| Formula | Space group | Theory | ΔEf [eV/atom] | measured |
|---|---|---|---|---|
| CdTe | Fm-3m | PBE | -0.37 | CdTe (F-43m): formation enthalpy = -101 kJ/mol, or -0.5234 eV/atom (metal solution calorimetry) |
| SrAu2Al2 | P4/nmm | PBE | -0.65 | - |
| Y3V2N6 | I4/mmm | PBE | -1.33 | - |
| Ir2Sb | Fm-3m | PBE | 0.18 | - |